Simulation summary

Within DFT (PBEsol), FeTh2N4 in I4/mmm is found to have an E_f of -1.25 eV/atom.
MnRuTc3V3 in P4mm was studied in r2SCAN+rVV10, where its magnetic moment equals 0.42 μB/atom.
Al3B2 in Pn-3m was studied in r2SCAN meta-GGA, where its E_f equals 0.28 eV/atom.
Al3Ba2La4O18Ti2W in P1 was studied in HSE06 hybrid DFT, where its theoretical min. direct gap equals 1.31 eV, its calculated density equals 6.87 g cm⁻³ and its E_compound − E_competing phases equals 103 meV per atom.
Al4As4CaCd7S8 in R3m was studied in r2SCAN+rVV10, where its average volume per atom equals 24.4 A^3/atom.
lithium orthovanadate in Pmn21 was studied in G₀W₀@r2SCAN, before the exciton, where its theoretical G0W0 band gap without excitonic effects equals 7.00 eV.
Within DFT (PBEsol), Mn3RuSc2 in P63/mmc (remark: the magnetic order is undecided) is found to have a magnetic moment of 0.14 μB/atom.
Within r2SCAN meta-GGA, Cr2FeTe6Ti in P-31m is found to have an average volume per atom of 25.1 A^3/atom.
Within r2SCAN meta-GGA, CuMgMo2N3 in Pc is found to have a magnetic moment of 0.00 μB/atom.
Within r2SCAN meta-GGA, BaC3Mg2Y2 in P21/m (remark: the magnetic order is undecided) is found to have a magnetic moment of 0.01 μB/atom.
Within r2SCAN meta-GGA, MgHfF6 in Fm-3m is found to have a magnetic moment of 0.00 μB/atom.
Within r2SCAN meta-GGA, Ni3Ga2Ge in C2/m is found to have an E_f of -0.34 eV/atom.
Within r2SCAN+D4, Br2SZr2 in P63/mmc is found to have a magnetic moment of 0.00 μB/atom.
Within r2SCAN+rVV10 fit to orders, CaCr2Se4 in Fd-3m is found to have a magnon bandwidth from energy mapping of 93 meV, a Curie-Weiss temperature from energy mapping of 368 K, a mean-field Curie temperature from energy mapping of 368 K and a spin wave stiffness coefficient from exchange constants fitted to spin configurations of 121 meV Å².
hexagonal tungsten bronze-type aluminium fluoride was studied in r2SCAN meta-GGA, where its bulk modulus B equals 50 GPa. In the lab, AlF3 (R-3c) shows a bulk modulus of 53.06 GPa (powder, 295 K, diamond-anvil X-ray diffraction).
Within r2SCAN meta-GGA, CaFeMo in Cmcm is found to have a magnetic moment of 0.00 μB/atom.